{"compound": "ordered In0.25Al0.75As", "space_group": "Cm", "system": "(010) surface plane, 10.2 Å film", "method": "HSE06@PBE", "theoretical min. direct gap [eV]": 1.802}
{"compound": "InSb (indium antimonide)", "system": "(110) surface slab, about 9 Å thick, with As for the outermost Sb", "method": "PBEsol+D3", "theoretical min. direct gap [eV]": 0.643}
{"compound": "ordered Cd0.25Zn0.75O", "space_group": "Cm", "experiment": "Cd0.25Zn0.75O (alloy, P63mc): band gap 2.46 eV (film, near-band-edge luminescence)", "method": "DFT (PBE)", "theoretical min. direct gap [eV]": 0.478}
{"compound": "rock-salt CdS", "space_group": "Fm-3m", "system": "(001) surface, 10.8 Å film", "experiment": "bulk CdS (hexagonal, P63mc): band gap 2.42 eV", "method": "LAK", "theoretical min. direct gap [eV]": 2.522}
{"compound": "Al6P2As3Sb", "space_group": "Cm", "system": "(010) surface plane, 12.1 Å film", "method": "PW91", "theoretical min. direct gap [eV]": 1.562}
{"compound": "HfSnO4", "space_group": "P2_1/c", "system": "(001) surface plane, 10.7 Å film", "method": "PBE0@PBE", "theoretical min. direct gap [eV]": 4.904}
{"compound": "MgGeAs2", "space_group": "I-42d", "method": "hybrid DFT (HSE06)", "theoretical min. direct gap [eV]": 1.504}
{"compound": "clinosafflorite (cobalt diarsenide)", "experiment": "band gap 0.35 eV (thermal gap, approximate)", "method": "rVV10", "remark": "doubtful: the gap is so narrow that the bands may be crossed or inverted", "theoretical min. direct gap [eV]": 0.242}